DFT results

TiBiO3 (R-3) was studied in PBE+D3(BJ), where its B_0 equals 32 GPa.
Within PET-OMat-S (machine-learned potential), CuPt-ordered In0.5Ga0.5Sb (R3m) (ε_biax = -0.75% in the (0001) plane) (remark: without LO-TO splitting) is found to have a top zone-centre optical mode of 195 cm-1.
Within DFT (LDA), TaLi7S6 (R3) is found to have an E_form of -1.3 eV atom⁻¹.
gallium nitride (+1% strain applied along the [1-100] axis) was studied in PET-OMat-S (machine-learned potential), where its E(ε) − E(0) equals 1.098 meV per atom and its axial stress under uniaxial loading (tensile positive) equals 3.014 GPa.
Within DFT-r2SCAN, KAgV3O7 (Fmmm) is found to have a net magnetization of 0.2 Bohr magnetons per atom.
Within HSE06@PBE, ordered AlP0.5As0.5 (R3m) is found to have a calculated band gap E_g of 2.0 eV.
Sn3HfO8 (Cmmm) (external pressure of 1.5 GPa) was studied in SCAN, where its electron effective mass m* equals 0.22 mₑ.
Within PET-MAD-S 1.6 (machine-learned potential), half-Heusler PtHfGe (F-43m) is found to have a B_0 of 155 GPa.
In the lab, Co (A1, Fm-3m) shows a band gap of 0 eV (metallic, no gap). Within MS2, β-cobalt (spin polarization neglected) is found to have a calculated band gap E_g of 0.0 eV.
Au6Cs4S5 (P31m) (ε_biax = +4.5% in the (0001) plane) was studied in DFT-PBEsol, where its harmonic average of the effective mass of holes over crystal directions equals 2.292 mₑ, its E(ε) − E(0) equals 6.907 meV per atom and its ⟨σ_∥⟩ (tension positive) equals 0.775 GPa.
NbMoN2 (P-6m2) (at 10 GPa) was studied in DFT-PBEsol (remark: without LO-TO splitting), where its top zone-centre optical mode equals 613 cm-1.
Within DFT-PBEsol, Ti2ZrBa3O9 (P4/mmm) ((001) plane strained biaxially by +1%, remaining dimensions unchanged) is found to have a ⟨d_NN⟩ of 2.175 Å, a shortest bond length from O to its first coordination sphere of 1.945 Å and a distance from O to its farthest first-shell neighbor of 2.134 Å.
Within revPBE, NiMoP2 (P-3m1) is found to have a N(E) within ~0.2 eV of E_F of 0.268 states/eV per atom.
Within PBE+D3(BJ), AuHg3O2 (Pmma) is found to have an E_form of -0.1 eV atom⁻¹.
When GdScO3 (Pnma) is measured, the highest zone-centre phonon is 669 cm⁻¹ (single crystal, polarized Raman scattering at room temperature). gadolinium scandate (P3m1) was studied in DFT-PBE (remark: without LO-TO splitting), where its top zone-centre optical mode equals 546 cm-1.
Within DFT-PBEsol, ordered Si0.5Ge0.5 (P-3m1) is found to have a Θ_D (elastic) of 448.2 K.